Calculated properties

Within r2SCAN+D3(BJ)-ATM, trigonal Ge₃P₄ [P31c] (remark: doubtful: it includes the strain energy of another functional's geometry) is found to have an enthalpy of formation of 0.16 eV/atom.

Within DFT-HSE06, tetragonal Br₂LiRb [P4/nmm] is found to have a cell volume per atom of 31.5 A^3/atom. Experimentally, Br2LiRb (Cmcm) has a volume of 31.56 Å³/atom (diffraction).

Within DFT-r2SCAN, tetragonal Ge₂HfNbSc₂ [P4̄m2] (with the lattice vectors of Sc₂TiNbGe₂) is found to have a min. optical phonon freq. at Γ (imag. as negative) of 127.0 cm⁻¹.

Within DFT (LDA), LaScIn4 [P6/mmm] is found to have a cell volume per atom of 23.9 A^3/atom.

tetragonal BInN₂ [P4̄m2] (biaxial ε_∥ = +1.5%, (110) plane) was studied in DFT-HSE06, where its computed smallest direct gap equals 1.782 eV.

Within DFT-r2SCAN, rhombohedral AuGeP [R3m] is found to have an enthalpy of formation of 0.28 eV/atom.

monoclinic CdMg₂Te₃ [Cc] was studied in DFT (LDA), where its enthalpy of formation equals -0.63 eV/atom.

Within DFT-PBEsol, trigonal Be₄S₅Se₃Zn₄ [P3m1] is found to have a min. optical phonon freq. at Γ (imag. as negative) of 34.61 cm⁻¹, an ε_∞ (isotropic average) of 6.082, an isotropic average of the lattice thermal conductivity tensor at room temperature of 15.95 W/m·K, a lattice thermal conductivity perpendicular to the c axis at room temperature of 19.07 W/m·K, an isotopically pure lattice thermal conductivity κ_pure at room temperature, averaged over x, y and z of 17.44 W/m·K and an orientationally averaged refractive index in the long-wavelength limit of 2.466.

Within DD-r2SCANH, NiAs-type MgSe [P6₃/mmc] is found to have a computed smallest direct gap of 4.125 eV. In experiments on MgSe (zincblende, F-43m), the band gap is 4.0 eV.

tetragonal HfSe [P4/nmm] was studied in rVV10, where its density of states within about 0.4 eV of the Fermi energy equals 0.542 states/eV per atom and its frequency of the highest optical mode at Γ in the computed cell equals 208.0 cm⁻¹.

monoclinic S₂Se₄Sn₂Te [C2] was studied in r2SCAN+rVV10 (remark: without LO-TO splitting), where its highest Γ-point phonon frequency equals 293 cm⁻¹.

orthorhombic O₃W [Pbcn] (at 9 GPa) was studied in DFT-r2SCAN (remark: without LO-TO splitting), where its highest Γ-point phonon frequency equals 1095 cm⁻¹.

Within DFT-PBEsol, orthorhombic CdMg₂Te₅Zn₂ [Imm2] is found to have a cell volume per atom of 31.3 A^3/atom.

Within DFT-r2SCAN, cubic IrRu [Pm3̄m] is found to have a magnetic moment of 1.19 Bohr magnetons per atom.

Within DFT-r2SCAN, Na2AgTlBr3Cl3 [P1] is found to have an enthalpy of formation of -1.24 eV/atom.

trigonal GeSSe₅Si₂ [P3m1] was studied in r2SCAN+rVV10, where its enthalpy of formation equals -0.35 eV/atom.